Calculated properties

Within mTASK, RuPS (P2<sub>1</sub>/c) is found to have a calculated electronic band gap of 0.83 eV. LaAlTeSe (P1) (superlattice with 2/2 periodicity) was studied in r²SCAN, where its calculated electronic band gap equals 0.50 eV. Within HSE06, K<sub>2</sub>InGaS<sub>4</sub> (P1) (superlattice with 2/2 periodicity) (remark: doubtful: the cells may differ in a second way, such as a distortion that only some of them made, so their differences needn't come from the stated change) is found to have a calculated electronic band gap of 3.65 eV. ordered GaAs<sub>0.5</sub>Sb<sub>0.5</sub> (R-3m) was studied in PBEsol, where its calculated electronic band gap equals 0.00 eV. In experiments on GaAs0.5Sb0.5 (alloy, F-43m), the band gap is 0.81 eV. Within PBEsol, ordered PbSe<sub>0.5</sub>S<sub>0.5</sub> (P4/nmm) (superlattice with 2/2 periodicity) is found to have a calculated electronic band gap of 0.15 eV. In experiments on PbSe0.5S0.5 (alloy, Fm-3m), the band gap is 0.33 eV (300 K). Within MN15-L, ZrTiSe4 (C2/m) is found to have a calculated electronic band gap of 0.20 eV. Within HISS, TiNb<sub>2</sub> (Cmcm) is found to have a calculated electronic band gap of 0.00 eV. Within HSE06, ScIr<sub>2</sub>Ge (I4/mmm) is found to have a calculated electronic band gap of 0.00 eV. MoIr3 (P63/mmc) was studied in PBEsol+DMFT, where its calculated electronic band gap equals 0.00 eV. Within PBEsol+DMFT, ZrNb2Mn (P4/mmm) is found to have a calculated electronic band gap of 0.00 eV. Within HSE06, Ca2Mg4Se3S3 (P2/c) (2 + 2 superlattice) is found to have a calculated electronic band gap of 3.40 eV. Within HSE06, Zr4IrCu (P4/mmm) is found to have a calculated electronic band gap of 0.00 eV. Within HSE06, MnCoGe (P6<sub>3</sub>/mmc) is found to have a calculated electronic band gap of 0.00 eV. Within LDA, MoAsP (Pca2<sub>1</sub>) (superlattice with 2/2 periodicity) is found to have a calculated electronic band gap of 0.00 eV. Within HSE06, CsRbAg2Cd2Se4 (P-4m2) (2 + 2 superlattice) is found to have a calculated electronic band gap of 1.63 eV. Within PBEsol+DMFT, InCrFBrCl (Pmmm) (1 + 1 superlattice) is found to have a calculated electronic band gap of 1.33 eV.